DFT results

Formula, Space group, Theory, Remark, Formation energy per atom [eV/atom], measured
Y3Ni4Zn2, C2/m, GGA-PBEsol, -, -0.3, -
WHf₂SSe₅, Cm, LDA, doubtful: it includes the strain energy of another functional's geometry, -1.0, -
NiCo₃Ge₃Si, R3, HSE, doubtful: it includes the strain energy of another functional's geometry, -0.1, -
SnCdSSe, Pmmn, GGA-PBEsol, -, -0.5, -
Ni₂AuZn intermetallic, I4/mmm, TPSS, doubtful: it includes the strain energy of another functional's geometry, -0.1, -
NbMo₆Cr intermetallic, Cmmm, SevenNet-0 (machine-learned potential), -, 0.0, -
TlSnBi, I4mm, MACE-MPA-0 (machine-learned potential), -, 0.0, -
MoCu3, Pmmn, r²SCAN, -, 0.4, -
Y4AsSb2Se, P2/m, r2SCAN+SOC, -, -1.7, -
Ag₅SbO₄Se, P4/nmm, MACE-MPA-0 (machine-learned potential), -, -0.6, -
gallium iron carbide Ga₄Fe₄C, I4/mmm, MACE-MPA-0 (machine-learned potential), -, 0.2, -
Sn₂TiS₄Se₂, P3m1, rev-vdW-DF2, -, -0.7, -
ordered Ba₀.₅Ca₀.₅Te, P4/mmm, SCAN, -, -1.9, -
Ba3V2O6, I4/mmm, r²SCAN, -, -2.8, -
BaMnBi2O8, C2/m, GGA-PBEsol, -, -1.3, -
Hf6InGaN, P3m1, r2SCAN+SOC, doubtful: it includes the strain energy of another functional's geometry, -0.6, -
silver manganese silicide AgMnSi, P4/nmm, r²SCAN, -, 0.0, -
Cs3ScF6, Fm-3m, GGA-PBEsol, -, -3.3, -
Co₅Cu intermetallic, P-6m2, GGA-PBEsol, -, 0.0, -
C₂₈H₁₄O₆, P2₁/c, LDA, doubtful: it includes the strain energy of another functional's geometry, -0.2, -
Nb3TiC2Ge2, P3m1, r²SCAN, -, -0.7, -
barium iridium oxide Ba₄IrO₆, R-3c, LDA, doubtful: it includes the strain energy of another functional's geometry, -2.6, -
ordered In₁.₅Ga₀.₅NAs, Cm, GGA-PBEsol, -, 0.0, -
SnAu intermetallic, Pm-3m, HSE, -, 0.0, "SnAu (P63/mmc): formation enthalpy -30.5 kJ/mol (at 273 K, by metal solution calorimetry)"
SrCo2Ga2, Fddd, GGA-PBEsol, -, -0.2, -
TiFeAs, P-62m, MS1, "doubtful: a missing or small moment may come from starting with too little spin, or none", -0.7, -
magnesium beryllium telluride MgBe₃Te₄, P-43m, GGA-PBEsol, -, -0.4, -
thallium copper titanium telluride TlCuTiTe₃, P2₁/m, HSE, -, -0.6, -
Mg₄CoPd₂Ag intermetallic, R-3m, PET-OMat-S (machine-learned potential), not the ground state, -0.4, -
calcium copper silicide CaCu₃Si₂, P6/mmm, vdW-DF-cx, doubtful: it includes the strain energy of another functional's geometry, -0.2, -
silver copper chloride AgCuCl₆, P312, LDA, -, -0.5, -
yttrium barium gold oxide YBa₂Au₃O₆, P4/mmm, mBEEF, doubtful: it includes the strain energy of another functional's geometry, -1.8, -